First-principles data

Within r²SCAN, Ni$_{6}$ZnSb (#187) is found to have a calculated band gap E$_{g}$ of 0.00 eV.
Within r²SCAN, Rb$_{2}$OsO$_{5}$ (#107) is found to have an atomic volume of 20.2 Å^3/atom.
chalcopyrite CdSiAs$_{2}$ (#122) was studied in r²SCAN, where its bulk elastic modulus equals 68 GPa.
Ga3O3N (R-3m) was studied in GGA-PBEsol, where its magnetic moment per atom equals 0.00 μ_B/atom.
Within r²SCAN, PbGeO$_{3}$ (#148) is found to have an atomic volume of 17.1 Å^3/atom. Experiment gives PbGeO3 (R-3) a volume of 17.08 Å³/atom (293 K, diffraction).
Rb$_{2}$HfS$_{3}$(010) (#62) was studied in r2SCAN+rVV10, where its ionisation energy equals 4.06 eV.
Within r2SCAN, from the Fermi surface, Ba4GaSn3 (Pmm2) is found to have a mean plasma energy ħω_p of 1.75 eV.
Ca$_{6}$SiO$_{8}$ (#225) was studied in r²SCAN, where its magnetic moment per atom equals 0.00 μ_B/atom.